First-principles data

When Ca2Mg5Si8O22(OH)2 (C2/m) is calculated with PBE+D3, the volume is 11.1 Å³ per atom. In the lab, it shows a volume of 11.03 Å³/atom (diffraction).

We ran HSE on NaCl-type samarium monosulfide (4f electrons not frozen in the core) and found that its energy of formation is -2.36 eV per atom. When it is measured, the formation enthalpy is -430.9 kJ/mol (298 K).